DFT results

Task: estimate the PET-OMat-S (machine-learned potential) result for Sn5GeSi5C (space group Cm).
Answer: longitudinal speed of sound in a polycrystal 4.794 km/s, transverse speed of sound in a polycrystal 2.727 km/s and elastic Debye temperature 310.2 K

Q: What does HSE06 give for a BaAg2SnS2Se2(100) slab (space group C2) (film thickness 8.2 Å)?
A: The computed smallest direct gap is 2.152 eV.

Q: What does HSE06 give for the Hg_Al defect (site 2 of 2) in ordered Ga0.25Al0.75N (space group P-4m2) (1-in-24 replacement)?
A: The computed widest gap near the Fermi level is 3.206 eV, the computed gap between filled and empty levels is 0.514 eV, the net spin moment of the cell is 1 μB and the largest spin moment on one atom is 0.164 μB.
As measured, Ga0.25Al0.75N (alloy, wurtzite, P63mc) has a band gap of 5.25 eV (film, 300 K, deep-UV photoluminescence).

Task: estimate the HSE06 result for a FeZn2(001) slab (space group I41/amd) (film thickness 5.4 Å).
Answer: computed band gap 0.00 eV